Simulation summary

[PBE0+D3(BJ)] In3Sb2As (P3m1): calculated band-gap energy = 0.00 eV
[DFT-r2SCAN] alpha-MoSi2 (I4/mmm): atomic volume = 13.4 Å3/atom; vs lab value: volume 13.42 Å³/atom (diffraction)
[DFT-PBE] B1 CdSe: ⟨v_F⟩ = 4.233 10⁵ m/s
[GFN1-xTB (tight binding)] ordered Si₀.₅Ge₀.₅ (R3m, rhombohedral), under biaxial strain of -1% in the (11-20) plane: atomic volume = 22.8 Å3/atom
[DFT-PBEsol] LuYAl₂O₆ (P4/mmm, tetragonal): atomic volume = 9.9 Å3/atom
[PET-OMat-S (machine-learned potential)] Cd₆S₃Se₂Te (Cm, monoclinic), +1% uniaxial strain parallel to [100]: E_strain = 0.401 meV per atom, σ (uniaxial, tension positive) = 0.453 GPa
[DFT-PBEsol] WSi₃O₈ (C2, monoclinic), +2% uniaxial strain parallel to [001]: maximum first-shell bond length around tungsten = 1.876 Å, mean transverse normal strain = -0.358 %
[GFN1-xTB (tight binding)] PbGe₂Si₅ (R3m, rhombohedral): density of states within about 0.2 eV of the Fermi energy = 0.209 states/eV per atom, Hill-averaged shear modulus G_H = 25.79 GPa, isotropic Young's modulus in the Voigt–Reuss–Hill (VRH) scheme = 68.02 GPa, C11 = 95.86 GPa, C12 = 40.33 GPa, C13 = 44.04 GPa